Simulation summary

Within r²SCAN, HfRu7B (Pmma) is found to have a density of 12.18 g/cm³, an energy above competing phases of 289 meV/atom, a cohesive energy of 6.30 eV/atom and a states at Fermi level of 0.76 per eV per atom.

Within GGA-PBE, WVHf (Imma) is found to have a bulk modulus of 186 GPa.

Within PBE+U, TiMnO<sub>3</sub>-II is found to have a largest atomic moment of 4.20 μB, a magnetisation of 0.00 T and a lead of parallel spins over the best other order of -17 meV per magnetic atom. Measurements on it find an ordered moment of 3.9 μB (for Mn, at 2 K, by neutron diffraction).

Within HSE, Ge2N2S (Cmc21) is found to have a net magnetic moment of 0.00 μB/atom.

FeNa<sub>5</sub>O<sub>4</sub> (Pmmn) was studied in r²SCAN, where its volume equals 14.1 Å³/atom. In the lab, FeNa5O4 (Pbca) shows a volume of 13.95 Å³/atom (diffraction).

CoIBr (I2<sub>1</sub>2<sub>1</sub>2<sub>1</sub>) was studied in r2SCAN+U, where its density equals 4.18 g/cm³ and its energy above competing phases equals 1 meV/atom.

Within r²SCAN, Sc<sub>2</sub>ZnS<sub>4</sub> thiospinel is found to have an electronic permittivity by r2SCAN of 6.77.

Ba<sub>13</sub>O (R3) (spin polarization neglected) was studied in r²SCAN, where its density equals 3.36 g/cm³, its cohesive energy equals 2.45 eV/atom and its states at Fermi level equals 1.337 per eV per atom.

Cs<sub>3</sub>TeI (Pm-3m) was studied in r2SCAN+rVV10, where its net magnetic moment equals 0.00 μB/atom.

alpha-VAgO<sub>3</sub> was studied in r2SCAN+rVV10, where its net magnetic moment equals 0.00 μB/atom.

Within r²SCAN, B20 FeGe is found to have a density of 8.10 g/cm³, an energy above competing phases of 164 meV/atom, a cohesive energy of 4.16 eV/atom and a states at Fermi level of 0.30 per eV per atom.

Within GGA-PBE, ordered SrHf<sub>0.5</sub>Zr<sub>0.5</sub>O<sub>3</sub> (I4/m) is found to have a theoretical band gap of 3.86 eV.

Within HSE, Ag<sub>3</sub>I<sub>2</sub>Br (P-3m1) is found to have a theoretical least direct gap of 2.14 eV.

Within r²SCAN, In<sub>4</sub>Co<sub>2</sub>Y<sub>3</sub> (P-6) is found to have a largest atomic moment of 1.32 μB, a magnetisation of 0.05 T, a size of the spin polarisation at Fermi level of 33 % and a lead of parallel spins over the best other order of -29 meV per magnetic atom.

Within r²SCAN, KBa2NbO5 (C2) is found to have a volume of 18.0 Å³/atom.

CdHgSrF<sub>6</sub> (P-6) was studied in r2SCAN+rVV10, where its density equals 7.42 g/cm³, its energy above competing phases equals 30 meV/atom and its cohesive energy equals 3.83 eV/atom.

Ni3Bi2Se2 (R-3m) was studied in r²SCAN, where its net magnetic moment equals 0.00 μB/atom.

La(SeO4)Br (C2/m) was studied in r²SCAN, where its electronic permittivity by r2SCAN equals 3.36.

VLaF<sub>7</sub> (Pmmn) was studied in r2SCAN+rVV10, where its volume equals 12.6 Å³/atom.

Cu2NiSn3S8 (R-3m) was studied in r²SCAN, where its formation energy equals -0.50 eV/atom.

Within HSEsol, Ba<sub>3</sub>Cs<sub>2</sub>GeCl<sub>4</sub> (I4/mmm) is found to have a formation energy of -1.77 eV/atom.

U<sub>4</sub>CeN<sub>5</sub> (R-3m) was studied in r²SCAN, where its net magnetic moment equals 0.00 μB/atom.

BeIF (P2<sub>1</sub>/c) was studied in r2SCAN+rVV10, where its density equals 3.76 g/cm³, its energy above competing phases equals 33 meV/atom and its cohesive energy equals 4.13 eV/atom.

Within HSE, LiIrSe2 (P-3m1) is found to have a theoretical least direct gap of 1.80 eV.

Pd<sub>7</sub>GdB (F-43m) was studied in r²SCAN, where its volume equals 15.2 Å³/atom.

L10 GaTi was studied in r2SCAN, from the Fermi surface, where its mean plasma frequency equals 5.04 eV.

CoFe<sub>2</sub> (I4/mmm) was studied in r²SCAN, where its largest atomic moment equals 2.94 μB, its magnetisation equals 2.51 T, its size of the spin polarisation at Fermi level equals 14 % and its lead of parallel spins over the best other order equals 279 meV per magnetic atom. Measurements on CoFe2 (phase not stated) find a saturation magnetisation of 2.43 T (298 K, saturation induction, approximate composition).

TbCl2F (C2/c) was studied in r²SCAN, where its density equals 4.99 g/cm³ and its energy above competing phases equals 1 meV/atom.

CaCO<sub>2</sub>BF<sub>5</sub> (C222<sub>1</sub>) was studied in HSE, where its theoretical least direct gap equals 7.07 eV.

Ca<sub>4</sub>Sb<sub>2</sub>Te (I-42d) was studied in diffusion Monte Carlo on cohesion (with LDA's fixed nodes), where its cohesive energy by diffusion Monte Carlo equals 3.55 eV per atom.

Within LDA, FeZr<sub>2</sub>Sc (Cmcm) is found to have a density of 6.31 g/cm³ and a states at Fermi level of 1.10 per eV per atom.

Within r²SCAN, MgCO<sub>6</sub>S (Imm2) is found to have a formation energy of -1.80 eV/atom.